Simulation summary

GGA-PBEsol run on ordered NiGe0.25Si0.75 [Pm], -1% uniaxial strain along [010] finished: cell volume per atom = 12.1 Å3/atom
GGA-PBE run on α-NaO3V, +2% biaxial strain in the (001) plane (remark: doubtful) finished: directionally averaged hole effective mass (harmonic mean) = 6.707 m₀
GGA-PBE run on GaNbO6Pb2 [P4/mmm], on the lattice of Pb2InNbO6 finished: mean NN distance = 2.186 Å, avg. NN distance at the Ga site (6 neighbors) = 2.096 Å
GGA-PBEsol run on GeSi7C8 [P3m1] finished: calculated density = 3.603 g/cc, mean NN distance = 1.891 Å, lattice parameter a = 3.097 Å, lattice constant c = 20.28 Å, avg. NN distance at the Ge site (4 neighbors) = 1.940 Å
GGA-PBEsol run on ordered Hf0.6Zr0.4N [C2/m], -2.4% uniaxial strain along [001] (remark: doubtful: it includes the strain energy of another functional's geometry) finished: strain energy = 3.115 meV/atom
GGA-PBEsol run on AuBr, ultrathin sheet finished: VBM depth below vacuum = 5.85 eV
r²SCAN run on Co5Fe3 [Pmm2] finished: net spin moment = 2.25 μB per atom
PW91 run on SeZn finished: cell volume per atom = 23.4 Å3/atom; vs lab value: volume 22.76 Å³/atom (diffraction)
LDA run on AlGa2InO6 [R3] finished: E_form = -2.33 eV/atom
LDA run on Cu4Ga3InO8 [C2/m] finished: Debye temperature derived from elastic moduli = 442.9 K
GGA-PBE run on CaO2RuTe [P4/mmm] (remark: doubtful) finished: net spin moment = 0.11 μB per atom
GGA-PBE run on Mo2W5 [Fmmm], -1.5% biaxial strain in the (001) plane finished: density of electronic states g(E) within roughly 0.2 eV on either side of the Fermi level = 0.486 states/eV per atom, strain energy = 12.84 meV/atom, average in-plane stress (σ_xx + σ_yy)/2 (tensile > 0) = -8.533 GPa
LDA run on Na4O3Sn [Cc] finished: E_form = -1.52 eV/atom
PBE+D3(BJ) run on AgLiSe [P4/nmm], -1% biaxial strain in the (001) plane finished: calculated energy gap = 0.42 eV
PET-OMat-S (machine-learned potential) run on ordered Zr0.5Ti0.5Se2 [P-4m2] finished: E_form = -0.90 eV/atom
GGA-PBEsol run on 3C-CSi [F-43m] finished: calculated minimum direct band gap = 4.438 eV; vs lab value: smallest direct gap 6.0 eV (cubic, 300 K)
LDA run on ReNbTe4 [P3m1], at 6 GPa finished: density of electronic states g(E) within roughly 0.2 eV on either side of the Fermi level = 0.566 states/eV per atom
rigid-ion Morse (force field) run on Mg3NiSi2O8 [Pmc21] (remark: without LO-TO splitting) finished: ω_max(Γ) = 913 cm^-1
LDA run on CaCl2, sheet, -3% uniaxial strain in its plane, at right angles to a shortest lattice vector finished: strain energy = 3.248 meV/atom, uniaxial membrane stress (negative in compression) = -0.762 N/m
rev-vdW-DF2 run on Ga2Ge2Te5 [P-3m1] finished: calculated density = 6.278 g/cc, mean NN distance = 2.843 Å, lattice parameter a = 4.131 Å, lattice constant c = 16.52 Å, average distance from the Te site to its first coordination shell = 2.929 Å
GGA-PBEsol run on TaAs [I41md], +1.6% biaxial strain in the (001) plane, other dimensions held finished: lowest zone-center optical phonon frequency (negative if imaginary) = 120.1 cm^-1
LDA run on Ni [I4/mmm], at 2 GPa finished: ΔV/V_0 = -0.790 %
GGA-PBE run on MoN2Ta [P-6m2], on the lattice of TaNbN2 finished: density of electronic states g(E) within roughly 0.2 eV on either side of the Fermi level = 0.496 states/eV per atom, ⟨v_F⟩ = 4.413 10⁵ m/s
GGA-PBEsol run on FeMnPt6 [P4/mmm] finished: cell volume per atom = 14.4 Å3/atom
LDA run on ZnTe [P6422], +1.5% biaxial strain in the (0001) plane finished: cell volume per atom = 25.1 Å3/atom; vs lab value: unstrained ZnTe (F-43m): volume 28.08 Å³/atom (diffraction)
LDA run on FeCo2Ni [P3m1] finished: net spin moment = 1.55 μB per atom
LDA run on GaInN4Y2 [P2/m] finished: VRH shear modulus G = 71.65 GPa, E_Hill = 190.2 GPa, Hill-averaged Poisson ratio = 0.327, polycrystalline longitudinal sound velocity = 6.330 km s⁻¹, isotropic aggregate V_S = 3.207 km s⁻¹
r²SCAN run on CdFe4NiO8 [R3m], on the lattice of MgNiFe4O8 finished: mean NN distance = 1.948 Å, avg. NN distance at the Cd site (4 neighbors) = 2.065 Å
PET-OMat-S (machine-learned potential) run on PdSiTi4 [P-6m2] finished: elastic tensor component C44 = 39.63 GPa, Hill-averaged Poisson ratio = 0.348, polycrystalline longitudinal sound velocity = 5.703 km s⁻¹, isotropic aggregate V_S = 2.753 km s⁻¹, Debye temperature derived from elastic moduli = 366.5 K
GGA-PBE run on ordered InP0.5As0.5 [P-4m2] finished: lowest zone-center optical phonon frequency (negative if imaginary) = 57.60 cm^-1
GGA-PBE run on LaO3Y [P3m1] finished: E_form = -3.47 eV/atom
LDA run on O2SnZn [P4/nmm] finished: calculated minimum direct band gap = 1.402 eV